Simulation summary

1. MoMn (space group Cmmm), (100) surface, 9.3 Å film: DFT (PBE) vacuum work function 3.8 eV
2. anti-CdI2-type Ti2O (space group P-3m1), (10-10) surface, 10.3 Å film: DFT (PBE) vacuum work function 3.6 eV
3. monoclinic PtNiGeSi (100) surface (space group P2$_1$), film thickness 4.9 Å: DFT (PBE) average nearest-neighbor distance ⟨d$_{NN}$⟩ 2.394 Å, vertical distance between the film's topmost and bottommost nuclei 3.269 Å, shortest interatomic distance 2.366 Å
4. rhombohedral ZnCd$_5$S$_2$Se$_4$ (space group R3): DFT (PBEsol) volume 26 A^3/atom
5. monoclinic Ga$_3$Se$_2$S (space group Cm), two-dimensional crystal, layer number N = 1: PBE+D3(BJ) formation enthalpy -0.6 eV atom⁻¹
6. cotunnite-type BaH$_2$: DFT (r2SCAN) formation enthalpy -0.6 eV atom⁻¹; vs measured: formation enthalpy -40.9 kcal/mol, or -0.591 eV/atom (298 K)
7. rhombohedral AlCu (space group R-3m), N$_\text{i}^{×}$, supercell of 32 atoms, under aluminum-rich conditions: PET-MAD-S 1.6 (machine-learned potential) formation energy 0.3 eV
8. tetragonal Ir$_3$Rh (space group I4/mmm): DFT (PBE) D(E) averaged from about 0.2 eV below to about 0.2 eV above E$_F$ 0.995 states/eV per atom, mean magnitude of the group velocity on the Fermi surface 5.615 10⁵ m/s
9. ZrS$_2$, V$_\text{Zr}^{×}$ in a sheet, supercell of 36 atoms, under sulfur-rich conditions: DFT (PBEsol) formation energy 2.3 eV
10. GeS$_2$, two-dimensional crystal: PBE+D3(BJ) electron affinity (EA) 4.3 eV
11. rhombohedral Ge$_4$Se$_3$S (space group R3m): HSE06@PBE computed band gap 0.4 eV; vs measured: GeS0.25Se0.75 (alloy, Pnma): band gap 1.27 eV (nanostructure, diffuse reflectance)
12. tetragonal NaS$_2$ (space group I-42d), V$_\text{Na}^{×}$ (6-fold site), 24 atoms/cell: DFT (PBE) average outward relaxation of the first-neighbor shell around the defect 0.103 Å, maximum atomic displacement in the host lattice 0.384 Å
13. CdHgZnTe3 (space group P3m1): MACE-MPA-0 (machine-learned potential) compression modulus 37 GPa
14. Ga4Al4P3As5 (space group Pm), Cd substituting for Ga (site 4 of 4), 1 in 8: DFT (r2SCAN) substitutional energy 1.4 eV
15. Ga2TeSe, sheet: DFT (PBE) computed largest E$_g$ near the Fermi energy 1.311 eV, computed energy gap between occupied and unoccupied states 1.311 eV
16. AlGa2InO6 (space group Cm, #8), V(O)[0] (site 2 of 6), periodic cell with 30 atoms: DFT (PBEsol) maximum atomic displacement in the host lattice 0.443 Å